Calculated properties

- ordered W<sub>0.5</sub>Mo<sub>0.5</sub>S<sub>1.5</sub>Te<sub>0.5</sub> in Pm, 2D sheet, 2-layer slab: TASK ionization potential (IP) 5.91 eV
- GeSi<sub>2</sub> in I4<sub>1</sub>/amd, (001)-oriented surface, 12.4 Å slab, dangling bonds saturated with H: HSE12s ionization potential (IP) 5.21 eV
- SnPtO4, neutral O vacancy (next to 1 Pt and 2 Sn) in a sheet, 36-atom cell: MS-B86bl (remark: doubtful) ionization potential (IP) 6.81 eV
- ordered Ba<sub>0.8</sub>Ca<sub>0.2</sub>Te, thin (11-20)-oriented layer, thickness ≈ 10 Å, indexed as {110} in the underlying cubic cell, Sr substituted for the outermost Ba: LDA ionization potential (IP) 4.33 eV
- Lu<sub>2</sub>S<sub>2</sub>Te in Immm, (010)-oriented surface, 7.8 Å slab: SG4 ionization potential (IP) 5.30 eV
- ordered Cd<sub>0.5</sub>Zn<sub>0.5</sub>S in Cm, (010)-oriented surface, 3.9 Å slab: r2SCAN ionization potential (IP) 6.24 eV
- copper phosphide (CuP<sub>2</sub>) in P2<sub>1</sub>/c, (001)-oriented surface, 13.7 Å slab: HSE06+D3(BJ) ionization potential (IP) 5.62 eV
- lithium calcium arsenide (LiCaAs) in Pnma, (001)-oriented surface, 15.7 Å slab: HSE06 ionization potential (IP) 2.85 eV
- Al2BP2As in I-4m2, (100) surface, 3.6 Å film: PBEsol ionization potential (IP) 5.03 eV
- ilmenite-type SnCaO<sub>3</sub>, (10-11)-oriented surface, 13.6 Å slab: PBEsol ionization potential (IP) 5.11 eV [expt.: SnCaO3 (Pnma): ionisation energy 8.207 eV (film, 17 nm, in situ UPS)]
- zinc telluride (ZnTe) in P4<sub>2</sub>/mnm, (100)-oriented surface, 14.8 Å slab: HSE06 ionization potential (IP) 5.84 eV [expt.: ZnTe (cubic): ionisation energy 5.76 eV (298 K, photoelectric threshold)]
- ordered Cd<sub>0.6</sub>Hg<sub>0.2</sub>Zn<sub>0.2</sub>S in R3m, (11-20)-oriented surface, 4.1 Å slab: r2SCAN ionization potential (IP) 6.13 eV